Simulation summary

At the rVV10 level, 1T-Se<sub>2</sub>Sn [No. 164] (remark: doubtful: the gap is so narrow that the bands may be crossed or inverted) shows a calculated band gap of 0.13 eV. Experiment gives it a band gap of 1.2 eV (300 K, optical absorption).

At the optB88-vdW level, HgPbCl6 [R-3] shows a calculated band gap of 0.48 eV.

At the SOGGA level, trigonal Ge<sub>8</sub>PbSi<sub>3</sub> [No. 156] (remark: without LO-TO splitting) shows a highest zone-center phonon frequency of 382 cm⁻¹.

According to PET-OMat-S+D3(BJ) (machine-learned potential), Cu2MnSiSe2Te2 [Fmm2] (remark: without LO-TO splitting) has a highest zone-center phonon frequency of 368 cm⁻¹.

At the MS-B86bl level, Ni4N [Pm-3m] (+1.2% biaxial strain in the (001) plane) (remark: doubtful: the cells may be in different spin or electronic states, so their differences needn't come from the stated change) shows a density of states within about 0.2 eV of the Fermi level of 1.407 states/eV per atom, a spin polarisation near the Fermi level of -55.77 % and a largest spin moment on one atom of 0.851 μB.

At the GGA-PBEsol level, PtPdIn [C2/m] shows a volume of 16.3 Å³ per atom.

According to TM, YAl2 [P6/mmm] has a formation energy of -0.51 eV per atom. When YAl2 (Fd-3m) is measured, the formation enthalpy is -160 kJ/mol (give or take 0.026, at 298 K, by high-temperature Calvet calorimetry).

According to EAM (force field), trigonal Al<sub>2</sub>FeMo<sub>3</sub> [No. 156] (remark: not the ground state) has a shear modulus (Hill average) of 48.57 GPa, a Young's modulus (Hill average) of 128.5 GPa, a highest zone-centre vibration of the computed cell of 290.1 cm⁻¹, an energy of mixing from Fe2Al and Mo2Al in the P-3m1 structure of 19.82 meV/atom, a Poisson's ratio (Hill average) of 0.322 and a longitudinal speed of sound in a polycrystal of 5.145 km/s.